Calculated properties

ScNaF<sub>4</sub> in P4/mmm, no. 123
functional: DFT (PBEsol)
volume: 12 Å³/atom
expt.: ScNaF4 (P31): volume 12.50 Å³/atom (293 K, diffraction)

BaZnO<sub>2</sub> in Cmcm, no. 63, under biaxial strain of +2% in the (010) plane
functional: DFT (r2SCAN)
volume: 16 Å³/atom
expt.: unstrained BaZnO2 (P3121): volume 16.84 Å³/atom (diffraction)

Ti<sub>2</sub>SiC in P4/mmm, no. 123, uniaxial [100] strain of +0.5%
functional: DFT (LDA)
computed E<sub>gap</sub>: 0.0 eV

AgGaSnS<sub>4</sub> in I-4, no. 82
functional: PET-OMAD-S (machine-learned potential)
arithmetic mean of the Voigt and Reuss shear moduli: 17.86 GPa
modulus of elasticity (Hill average): 45.53 GPa
C<sub>11</sub>: 46.77 GPa
C<sub>12</sub>: 21.53 GPa
C<sub>13</sub>: 29.26 GPa
C<sub>33</sub>: 53.01 GPa

Be<sub>2</sub>Si<sub>2</sub>PSb<sub>3</sub> in C2, no. 5
functional: DFT (r2SCAN)
hole effective mass (harmonic mean over directions): 0.217 m_e

In<sub>2</sub>Al<sub>2</sub>PSb<sub>3</sub> in R3m, no. 160
functional: DFT (PBEsol)
remark: doubtful
c-axis phonon thermal conductivity κ<sub>ph</sub> at T = 300 K: 3.237 W/m-K

ZrTi2Se6 in R-3
functional: rVV10
remark: without LO-TO splitting
highest-frequency Γ mode without LO–TO splitting: 262 1/cm

Mn3Si in Pm-3m
functional: MS-PBEl
DOS near E<sub>F</sub> (about ±0.2 eV): 1.028 states/eV per atom
average Fermi velocity: 2.127 10⁵ m/s
spin polarization P close to the Fermi level: 31.47 %
max. atomic spin moment m<sub>s</sub>: 1.879 μB
expt.: Mn3Si (Fm-3m): ordered moment 0.19 μB (single crystal, for Mn, single-crystal neutron diffraction)

HgCN<sub>2</sub> in R-3m, no. 166
functional: DFT (r2SCAN)
average electron effective mass: 0.48 m_e

SrPdZn<sub>4</sub> in P-6m2, no. 187
functional: DFT (r2SCAN)
lowest optical-branch frequency at the BZ center (negative for an imaginary mode): 75.44 1/cm

Nb<sub>2</sub>Ta<sub>3</sub> in C2/m, no. 12
functional: hybrid DFT (HSE06)
lowest optical-branch frequency at the BZ center (negative for an imaginary mode): 66.11 1/cm

CsCl-type RuSi, uniaxial [111] strain of -1.2%
functional: hybrid DFT (HSE06)
lowest optical-branch frequency at the BZ center (negative for an imaginary mode): 217.2 1/cm

ScZrSnC in P-6m2, no. 187
functional: optB88-vdW
DOS near E<sub>F</sub> (about ±0.2 eV): 0.341 states/eV per atom

CsAlBiH in P3m1, no. 156
functional: hybrid DFT (HSE06)
average electron effective mass: 0.08 m_e

CaMgIn in P4/nmm, no. 129
functional: DFT (PBEsol)
volume: 27 Å³/atom

K2NaSb in F-43m
functional: PET-OMat-S (machine-learned potential)
volume: 34 Å³/atom

rutile GeO<sub>2</sub>, uniaxial [110] strain of -1%
functional: r2SCAN+D3(BJ)
volume: 9 Å³/atom
expt.: unstrained GeO2 (P42/mnm): volume 9.26 Å³/atom (diffraction)

In<sub>2</sub>Al<sub>3</sub>As<sub>2</sub>Sb<sub>3</sub> in Imm2, no. 44
functional: DFT (r2SCAN)
E<sub>form</sub>: -0.3 eV/atom

Hf<sub>2</sub>ZnN in R-3m, no. 166, under biaxial strain of +2.4% in the (0001) plane
functional: optB86b-vdW
volume: 16 Å³/atom

TiSnPtS<sub>6</sub> in R3, no. 146, at p = 6 GPa
functional: r2SCAN+D3(BJ)
computed minimum direct band gap: 0.525 eV

Zn<sub>5</sub>S<sub>3</sub>SeTe in Imm2, no. 44
functional: EV93
mean clamped-ion dielectric constant: 6.070
n<sub>∞</sub> (orientational average): 2.464

CaLaAgS<sub>3</sub> in P2<sub>1</sub>/m, no. 11
functional: rSCAN
remark: doubtful
hole effective mass (harmonic mean over directions): 1.102 m_e

NaAlS<sub>2</sub> in P-3m1, no. 164
functional: RS-DDH
computed E<sub>gap</sub>: 4.0 eV

full-Heusler TiFe<sub>2</sub>Si
functional: DSH
computed minimum direct band gap: 2.616 eV
expt.: TiFe2Si (full Heusler L2_1, Fm-3m): band gap 0.4 eV (film, 300 K, optical absorption)